First-principles data

| Compound | Space group | Case | Theory | Remark | Result | expt. |
|---|---|---|---|---|---|---|
| Sn2PbSi | I-42d | -1% uniaxial strain along [110] | AM05 | - | calculated band gap Eg 0.00 eV | - |
| Cd4HgSeTe4 | I-4 | +1.2% uniaxial strain along [110] | r2SCAN0+SOC | - | calculated direct band gap 1.765 eV; strain energy Es 0.532 meV/atom; σ_uniaxial (tensile > 0) 0.432 GPa | - |
| VCu | P4/mmm, no. 123 | - | optB86b-vdW | - | average volume per atom 12.3 Å³ per atom | - |
| W₂IrPt | Cmmm, no. 65 | - | OFR2 | - | average DOS within approximately ±0.2 eV of the Fermi level 0.583 states/eV per atom; average electron speed at the Fermi level 4.833 10⁵ m/s | - |
| W3VCN | Imm2 | +1.5% biaxial strain in the (010) plane | DFT (PBEsol) | - | average DOS within approximately ±0.2 eV of the Fermi level 0.425 states/eV per atom; strain energy Es 12.08 meV/atom; average of the two in-plane principal stresses (tension taken as positive) 10.75 GPa | - |
| Ni₂B (dinickel boride) | I4/mcm, no. 140 | +2.4% [001] uniaxial strain | DFT (PBEsol) | without LO-TO splitting | ω_max(Γ) 498 cm^-1 | - |
| Rh3P3I4Cl2 | Cm | - | r2SCAN+D3(BJ) | - | average volume per atom 24.1 Å³ per atom | - |
| Ga (gallium) | R3̄m, no. 166 | - | r2SCAN meta-GGA | - | average volume per atom 21.7 Å³ per atom | Ga (Cmcm): volume 18.68 Å³/atom (257 K, diffraction) |
| MgGeBi₂ | I4̄2d, no. 122 | - | PET-OMat-S (machine-learned potential) | - | modulus of rigidity (Hill average) 11.45 GPa; Hill-averaged Young's modulus 30.88 GPa; C11 44.23 GPa; C12 32.17 GPa; C13 27.92 GPa; C33 42.21 GPa | - |
| Cd₃Sb₂S₄Te₂ | R3̄m, no. 166 | - | BEEF-vdW | - | electron effective mass 0.33 m0 | - |
| tetragonal tungstic oxide | P4/nmm, no. 129 | -3.6% biaxial strain parallel to (100) | r2SCAN meta-GGA | doubtful: the cell's symmetry or starting geometry may have kept it from a lower structure | maximum phonon frequency at Γ (simulation cell) 1083 cm^-1; strain energy Es 61.69 meV/atom; average of the two in-plane principal stresses (tension taken as positive) -3.795 GPa | - |
| A15 V₃Al | - | - | WC | - | calculated band gap Eg 0.00 eV | band gap 0 eV (A15, a metal, no gap) |
| Ba₂PbF₆ | Immm, no. 71 | +0.8% biaxial strain parallel to (010) | HSE06 hybrid DFT | - | average volume per atom 19.3 Å³ per atom | - |
| PdAuIn₂ | Fm3̄m, no. 225 | at the lattice parameters of PdNiIn₂ | r2SCAN meta-GGA | - | average DOS within approximately ±0.2 eV of the Fermi level 0.222 states/eV per atom; average electron speed at the Fermi level 12.71 10⁵ m/s | - |
| TiCu₅Sb | P4/mmm, no. 123 | - | PET-OMat-S (machine-learned potential) | - | lowest optical phonon frequency at Γ (imaginary shown as negative) 77.29 cm^-1 | - |
| Sc₂Se₃ (scandium(III) selenide) | Pnma, no. 62 | +4.5% biaxial strain parallel to (001) | HSE06 hybrid DFT | - | cell parameter a 11.02 Å; b lattice parameter 3.942 Å; lattice parameter c 10.17 Å; volumetric mass density 4.910 g cm⁻³; average nearest-neighbour interatomic distance 2.749 Å; minimum distance from Se to its nearest neighbors 2.711 Å | unstrained Sc2Se3 (Sc2S3 type, orthorhombic, Fddd): density 4.55 g/cm³ (298 K) |
| BeAg₂SnTe₄ | I4̄2m, no. 121 | - | MS0 | - | average DOS within approximately ±0.2 eV of the Fermi level 0.141 states/eV per atom | - |
| Na₃AuSe₂ | R3̄c, no. 167 | - | DFT (PBEsol) | - | average volume per atom 25.6 Å³ per atom | - |
| GdCuO₂ | P6₃/mmc, no. 194 | under an applied pressure of 1.5 GPa | DD-r2SCANH | - | calculated band gap Eg 4.18 eV | - |
| WTiRh₆ | P6̄m2, no. 187 | - | r2SCAN meta-GGA | - | average volume per atom 14.0 Å³ per atom | - |
| Ta₂ZrSi₂C₅ | P3m1, no. 156 | - | r2SCAN meta-GGA | - | lowest optical phonon frequency at Γ (imaginary shown as negative) 42.31 cm^-1 | - |
| LiBiOSe | P4/nmm, no. 129 | -0.75% biaxial strain parallel to (001) | DFT (PBEsol) | without LO-TO splitting | ω_max(Γ) 468 cm^-1 | - |
| LaFClI | R3m, no. 160 | -1.5% biaxial strain parallel to (0001) | PBEsol+D3 | - | average volume per atom 25.5 Å³ per atom | - |
| Hf2TiRu3Fe3Si3 | Imm2 | - | optB86b-vdW | doubtful: the gap is so narrow that the bands may be inverted | harmonic average of the effective mass of holes over crystal directions 0.206 m0 | - |
| Sr3CaF8 | I4/mmm | - | SevenNet-0 (machine-learned potential) | - | lowest optical phonon frequency at Γ (imaginary shown as negative) 96.84 cm^-1 | - |
| TeSe₂ | C2, no. 5 | -3% uniaxial deformation along [010], cell otherwise fixed | PET-OMat-S+D3(BJ) (machine-learned potential) | doubtful: it relaxed to a cell whose proportions differ from the given one's by over 8%; without LO-TO splitting | ω_max(Γ) 180 cm^-1 | - |
| TiAu₄ | I4/m, no. 87 | +2.4% biaxial strain in (110), no Poisson relaxation | PET-OMAD-S (machine-learned potential) | - | strain energy Es 19.84 meV/atom; average of the two in-plane principal stresses (tension taken as positive) 7.529 GPa | - |
| HfTiNiSi3 | Amm2 | - | r2SCAN meta-GGA | - | cell parameter a 3.587 Å; b lattice parameter 3.719 Å; lattice parameter c 13.35 Å; volumetric mass density 6.889 g cm⁻³; average nearest-neighbour interatomic distance 2.515 Å | - |
| TiAu₂ | I4/mmm, no. 139 | -2.4% biaxial strain parallel to (100) | r2SCAN meta-GGA | - | lattice parameter c 8.382 Å; volumetric mass density 14.59 g cm⁻³; average nearest-neighbour interatomic distance 2.784 Å; minimum distance from Au to its nearest neighbors 2.774 Å; maximum distance from Au to its first-shell neighbors 2.832 Å; out-of-plane strain ε⊥ for the (100) orientation 4.312 % | unstrained TiAu2 (I4/mmm): c = 8.514 Å |
| TiNiSi | C2/m, no. 12 | - | HSE06 hybrid DFT | - | average DOS within approximately ±0.2 eV of the Fermi level 0.455 states/eV per atom | - |
| CsInRuH₆ | P312, no. 149 | - | HSE06 hybrid DFT | - | calculated band gap Eg 3.37 eV | - |
| HfW₂TiO₈ | Imm2, no. 44 | - | LAK | - | calculated band gap Eg 0.00 eV | - |